With r2SCAN, we obtain for K4GeO4 (P-1) a magnetic moment per atom of 0.00 μB/atom.
With RPBE, we obtain for Os3Au/Os(0001), 225 °C, 1000 Pa a lowest exchange energy Eex with the second layer of 2.28 eV, an O + H barrier height of 1.73 eV and an OH + H activation energy (Ea) of 1.03 eV.
Calculations on Sn2Sb2O3F12 (R-3c) with HSE06+D3 yield a calculated minimum direct energy gap of 4.13 eV, a mass density of 5.06 g/cm³ and an energy above the lowest-energy combination of other phases of 74 meV per atom.
Calculations on the potassium lanthanum copper antimonide KLaCu2Sb2 (P-3m1) with r2SCAN yield a mass density of 5.59 g/cm³, a crystal binding energy relative to isolated atoms of 3.65 eV atom⁻¹ and a N(EF) of 0.167 per eV per atom.
Calculations on Na3CH2Cl3 (Cmme) with DD-RSH-CAM yield a calculated bandgap of 9.04 eV.
With r2SCAN+rVV10, we obtain for CdCrO4 (Cmcm) an atomic volume of 14.0 A^3/atom. Measurements on CdCrO4 (Cmcm) find a volume of 14.29 Å³/atom (diffraction).
With VASP (PBE), we obtain for Hg in Al9Ga27N36 an energy level above the valence-band maximum (VBM) of 0.6501 eV, an activation energy for hole capture of 0.472 eV, a DLTS peak position of 368 K and a PL energy of 3.02 eV.
Calculations on SnF2 (Fm-3m) with HSE06 yield a calculated minimum direct energy gap of 4.51 eV and a calculated electronic band gap Eg with SOC included of 4.32 eV.
With r2SCAN, we obtain for the strontium magnesium silicide SrMgSi (Pnma) an atomic volume of 25.3 A^3/atom.
With our DFT code (r2SCAN), we obtain for WS2, doped with 10^18.35 cm⁻³ Ta, grown at 900 °C with anion share 0.1 (remark: an upper limit) a log10 of the compensating charge density in cm⁻³ of 12.
With r2SCAN, we obtain for the (01-12) face of barium nickel boride BaNi12B6 (R-3m) (without spin polarization) a vacuum work function of 4.34 eV.
Calculations on NdTmSiO5 (P21/c) with r2SCAN yield a mass density of 6.83 g/cm³ and an energy above the lowest-energy combination of other phases of 52 meV per atom.
With r2SCAN+rVV10, we obtain for HoScBr2Cl4 (F222) a formation energy from the elements of -2.40 eV atom⁻¹.
Calculations on hexagonal 4H-SiC with Al at a doping level of 10^20.5 cm⁻³ (growth conditions: 2200 °C, anion share 1) with VASP (PBEsol) yield a base-10 logarithm of the hole concentration per cm³ of 20.50, a thermal ionisation energy of the acceptor of 0.160 eV, a log₁₀ of the solute saturation concentration in cm⁻³ of 20.70 and a chemical-potential supersaturation of -0.202 eV.
Calculations on the sodium thallium fluoride NaTlF4 (P4/mmm) with r2SCAN yield a formation energy from the elements of -2.38 eV atom⁻¹.
Calculations on phosphorus-doped ZnTe containing 10 mol% CdTe, with a dopant concentration of 10^18.13 cm⁻³, after growth in 10^0 bar of hydrogen at 750 °C and anion share 0.6 followed by annealing at 400 °C with HSE (33% exchange) defect energies with mass action yield a base-10 logarithm of the hole concentration per cm³ of 17.99, a log10 of the compensating charge density in cm⁻³ of 12.43 and a chemical-potential supersaturation of -0.114 eV.
Calculations on RbZnScF6 (F-43m) with r2SCAN yield an atomic volume of 15.0 A^3/atom.
Calculations on TiN: the TiN(001) surface with 1 Cl and 2 O added, and 1 N removed, structure 1024c0 with our DFT code (PBEsol) yield an energy change from the start of -0.26 eV.
With r2SCAN, we obtain for the Li-Lu-Pt compound LiLu2Pt (Fm-3m) a calculated bandgap of 0.00 eV.
With r2SCAN with independent particles and HSE06's gap, at 589 nm, we obtain for delafossite YCuO2 (R-3m) (gap: HSE06, wavelength: 589, thickness: 500) an index of refraction at λ = 589 nm (if hν is below the direct bandgap) of 2.13 and a double refraction at 589 nm (if that is longer than the direct-gap wavelength) of 0.182.
Calculations on ordered K0.875Li0.125ScCl2F2 (Fmm2) with r2SCAN yield a bulk modulus B0 of 24 GPa.
Calculations on the barium lanthanum gold germanide BaLaAu2Ge2 (P-3m1) with PBE yield a mass density of 8.51 g/cm³, a crystal binding energy relative to isolated atoms of 4.06 eV atom⁻¹ and a N(EF) of 0.60 per eV per atom.
Calculations on ZnAl2S4 (P21/m) with r2SCAN+rVV10 yield an atomic volume of 19.7 A^3/atom. In experiments on ZnAl2S4 (Fd-3m), the volume is 17.88 Å³/atom (diffraction).
Calculations on CH3/H/SH-terminated Si(111) (1:1:1) at a strain of +2% with PBEsol yield an E_grafting of -0.0413 eV per site.
Calculations on the (2 1 1) face of anyuiite (AuPb2) with PBE yield a surface energy of 0.40 J/m².
With r2SCAN+rVV10, we obtain for the (111) surface of ScPd3B (Pm-3m) (remark: perhaps lowered by a distortion) a surface energy of 1.59 J/m².
With r2SCAN, we obtain for the Hf-Zr compound HfZr2 (C2/m) a mass density of 8.63 g/cm³, an energy above the lowest-energy combination of other phases of 40 meV per atom, a crystal binding energy relative to isolated atoms of 5.90 eV atom⁻¹ and a N(EF) of 0.73 per eV per atom.
With HSE06, we obtain for BaCd2TeO6 (R3) a calculated bandgap of 2.56 eV.
Calculations on the rubidium barium aluminum silicide RbBaAl3Si (P4/nmm) with r2SCAN yield an atomic volume of 28.3 A^3/atom.
Calculations on the (210) surface of TiVRe2 (Fm-3m) with r2SCAN+rVV10 yield a surface energy of 3.90 J/m².
Calculations on MoSi2-type Hf2Cu (I4/mmm) with r2SCAN yield a mass density of 12.56 g/cm³, an energy above the lowest-energy combination of other phases of -41 meV per atom, a crystal binding energy relative to isolated atoms of 5.69 eV atom⁻¹ and a N(EF) of 0.47 per eV per atom.
With PBE, we obtain for the zirconium iron arsenide ZrFeAs (P-62m) (compare: mixture) a DFT-PBE atomic volume of 15.73 A^3/atom, a formation energy (DFT-PBE) of -0.757 eV atom⁻¹ and a highest PBE-calculated magnetic moment on any atom of 1.80 μ_B.